First-principles data

1. orthorhombic cesium copper chloride Cs$_{2}$CuCl$_{4}$ [Pnma]: r²SCANh Cu spin moment 0.64 μ_B
2. BaCu2GeS4 [P3121]: vdW-DF2 E$_{form}$ -0.93 eV per atom
3. celestine (SrSO$_{4}$): DFT (r2SCAN) a-axis length 8.357 angstrom, b 5.351 angstrom, c lattice constant 6.880 angstrom; vs measured: a = 8.371, b = 5.355, c = 6.87 Å (diffraction, on the paper's own axes)
4. cubic Laves phase LuAl2 [Fd-3m]: vdW-DF2 a-axis length 7.811 angstrom; vs measured: a = 7.743 Å (X-ray diffraction)
5. Fe7C3 [Pnma]: vdW-DF2 Fe spin moment 1.92 μ_B
6. α-CsCl: r²SCAN+D3 C$_{33}$ 38.8 GPa, C$_{44}$ 10.6 GPa, C$_{66}$ 10.6 GPa; vs measured: C44 = 8.063 GPa (300 K)
7. rock-salt MgS [Fm$\bar{3}$m]: DFT (LDA) a-axis length 5.129 angstrom; vs measured: a = 5.19 Å (NaCl, 298 K)
8. enargite-type Cu$_{3}$PS$_{4}$, r²SCAN-relaxed geometry: HSE06 with spin-orbit coupling calculated smallest valence-to-conduction band separation at the same k-point 2.34 eV
9. GdAg2 [I4/mmm]: r²SCAN+D3 a-axis length 3.710 angstrom, c lattice constant 9.254 angstrom; vs measured: a = 3.728, c = 9.296 Å (MoSi2 type, X-ray diffraction)
10. orthorhombic calcium tin oxide CaSnO$_{3}$ [Pnma]: HSEsol E$_{form}$ -2.40 eV per atom
11. C15 YAl$_{2}$: RPBE isotropic modulus of rigidity 58.7 GPa, Young's modulus (isotropic average) 140 GPa, isotropic Poisson ratio ν 0.194, C$_{11}$ 165 GPa, C$_{12}$ 32.0 GPa, C$_{13}$ 32.0 GPa; vs measured: C11 = 171 GPa
12. wolframite-type FeWO$_{4}$, after r2SCAN+U structural relaxation: r²SCAN0 calculated E$_{g}$ 3.19 eV
13. triclinic lanthanum copper manganese sulfide La$_{4}$Cu$_{6}$MnS$_{10}$ [P$\bar{1}$]: DFT (PBEsol) mean atomic volume 18.5 A^3/atom; vs measured: volume = 19.36 Å³/atom (diffraction)
14. ThCr2Si2-type BaPd$_{2}$As$_{2}$: HSE06+D3 E$_{form}$ -0.93 eV per atom
15. NdFeO3 [Pnma]: HSE06+D3 (remark: 4f levels left out) calculated smallest valence-to-conduction band separation at the same k-point 3.63 eV; vs measured: optical gap = 2.06 eV (orthorhombic)
16. C14 HfAl$_{2}$ [P6$_{3}$/mmc]: revPBE+D3 mean atomic volume 16.6 A^3/atom